OsPt4Ni3 (space group I4/mmm)
functional: WC
net spin moment: 0.2 μB/atom

Cr4Al11 (space group P-1, no. 2), at 4 GPa
functional: SOGGA
remark: doubtful: the cells may differ in a second way, such as a distortion that only some of them made, so their differences needn't come from the stated change
net spin moment: 0.0 μB/atom

CaBi3Fe3TiO12 (space group R3, no. 146)
functional: HSE06
net spin moment: 0.8 μB/atom

Heusler MnNi2Sb (space group Fm-3m)
functional: r2SCAN
net spin moment: 1.1 μB/atom
measured: saturation moment per atom = 0.8175 μB (low-temperature magnetization)

HfCrIr6 (space group P4/mmm)
functional: WC
net spin moment: 0.1 μB/atom

quaternary Heusler MnFeCoGa (space group F-43m), -0.75% biaxial strain in the (001) plane
functional: OFR2
net spin moment: 1.4 μB/atom
measured: unstrained MnFeCoGa (F-43m): saturation moment per atom = 0.8 μB (5 K, SQUID magnetometry)

Ru5CoNi (space group R3m)
functional: TM
net spin moment: 0.3 μB/atom

Ru3RhCo6 (space group P3m1, no. 156), +1.5% uniaxial strain along [1-100]
functional: HSEsol
remark: doubtful
net spin moment: 1.5 μB/atom

CsCuF3 (space group P4/mbm, no. 127)
functional: PBEsol+SOC
net spin moment: 0.0 μB/atom

VPtGa (space group Cmcm, no. 63)
functional: HSE06
net spin moment: 0.0 μB/atom

NiSnCl6 (space group R-3, no. 148)
functional: SCAN+rVV10
net spin moment: 0.2 μB/atom

CoNi2Ge (space group P4/mmm, no. 123)
functional: LDA
net spin moment: 0.2 μB/atom

FeCo3Al2 (space group P4/mmm, no. 123), +1% uniaxial strain along [001], other dimensions held
functional: PBEsol+SOC
net spin moment: 0.9 μB/atom

NaBaVF6 (space group P312, no. 149)
functional: PBEsol
net spin moment: 0.2 μB/atom

Li3ErBi2 (space group P-3m1, no. 164)
functional: PBEsol+SOC
net spin moment: 0.4 μB/atom

Ni3Pt4Cu (space group P4/mmm), +3% uniaxial strain along [001]
functional: PBEsol
net spin moment: 0.4 μB/atom

full-Heusler MnCo2Sn, +1.5% biaxial strain in the (111) plane
functional: PBEsol+SOC
net spin moment: 1.3 μB/atom
measured: unstrained MnCo2Sn (Fm-3m): saturation moment per atom = 1.27 μB (saturation magnetisation)

HfMnRhFe (space group P-42m, no. 111)
functional: PBEsol
net spin moment: 1.1 μB/atom

MgPt2Ni (space group P4/mmm, no. 123), spins alternating (100) planes
functional: LDA
net spin moment: 0.0 μB/atom

Fe6AlGaSi4 (space group P6/mmm, no. 191)
functional: HISS
net spin moment: 1.1 μB/atom

double perovskite LiLa2RuO6, +2% uniaxial strain along [100]
functional: r2SCAN
net spin moment: 0.3 μB/atom

V2FePt5 (space group Cmmm, no. 65)
functional: TM
remark: doubtful
net spin moment: 0.2 μB/atom

Co2CrS4 (space group I-42m, no. 121)
functional: LDA
net spin moment: 0.0 μB/atom

Fe3Co2Pd (space group P-3m1)
functional: revTPSS
net spin moment: 2.1 μB/atom